Cr4Sn3Ru(PO4)8 in Cm | r2SCAN+U | V/N: 11.7 Å³/atom
spinel Lu2CdSe4 | DFT-r2SCAN | V/N: 27.6 Å³/atom
zinc-blende magnesium selenide in F-43m | DFT-r2SCAN | V/N: 26.2 Å³/atom
LaPS in Pnma | DFT-HSE06 | V/N: 23.0 Å³/atom
Mg9V10O24 in P-1 | r2SCAN+U | V/N: 10.6 Å³/atom
Hf3Se4 in I4132 | r2SCAN+rVV10 | V/N: 21.4 Å³/atom
Pt4Sn5 in P6_3/mmc | r2SCAN+rVV10 | V/N: 20.8 Å³/atom
ScRhGe in Pnma | DFT-r2SCAN | V/N: 16.6 Å³/atom
HoTaN2 in R-3m | DFT-r2SCAN | V/N: 12.0 Å³/atom
Mg2Au5 in C2/c | DFT-r2SCAN | V/N: 17.4 Å³/atom
Nb3AlN in Cmcm | DFT-r2SCAN | V/N: 14.7 Å³/atom
CaRhZn2 in Pnma | DFT-r2SCAN | V/N: 18.8 Å³/atom
Ti6ZnSn in P-6m2 | DFT-r2SCAN | V/N: 17.1 Å³/atom
τ4-FeAl3Si2 in Pbcn | DFT-PBEsol | V/N: 14.2 Å³/atom
SrBiS2F in P4/nmm | r2SCAN+rVV10 | V/N: 22.6 Å³/atom [expt.: volume 22.98 Å³/atom (300 K, diffraction)]
NaSn3Se6 in C2/m | DFT-r2SCAN | V/N: 28.6 Å³/atom
LiPd2Sb2 in C2/m | DFT-r2SCAN | V/N: 19.6 Å³/atom
Ti3InC4 in Pm-3m | DFT-r2SCAN | V/N: 11.0 Å³/atom
Zr15TiO32 in P1, no spin | DFT-r2SCAN | V/N: 11.7 Å³/atom
TiSi (titanium monosilicide) in Fm-3m | DFT-r2SCAN | V/N: 16.5 Å³/atom
Zr2CTe in P6_3/mmc | r2SCAN+rVV10 | V/N: 18.1 Å³/atom
BaAg7Au8F32 in I422 | PBE0 | V/N: 16.1 Å³/atom
PaNi3 in R-3m | DFT-r2SCAN | V/N: 13.9 Å³/atom
hcp gadolinium metal in P6_3/mmc | DFT-r2SCAN | V/N: 33.9 Å³/atom [expt.: volume 33.10 Å³/atom (diffraction)]
Hg8Cd3TaTe8S4 in Cm | r2SCAN+rVV10 | V/N: 31.5 Å³/atom
HfZr in P-6m2 | r2SCAN+rVV10 | V/N: 22.7 Å³/atom
Pd2AuBi in P4/mmm | r2SCAN+rVV10 | V/N: 18.0 Å³/atom
In2VTe4 in P-3m1 | r2SCAN+rVV10 | V/N: 33.0 Å³/atom
Sc5Ge3 in P6_3/mcm, spin-unpolarized | DFT-r2SCAN | V/N: 20.1 Å³/atom
ScPd4Au4 in I4/mmm | DFT-r2SCAN | V/N: 16.4 Å³/atom
Ba2ZnN2 in I4/mmm | r2SCAN+rVV10 | V/N: 22.1 Å³/atom [expt.: volume 22.51 Å³/atom (diffraction)]
Ag8Cu16Sb8Te32Cl in Cm, no spin | r2SCAN+rVV10 | V/N: 28.9 Å³/atom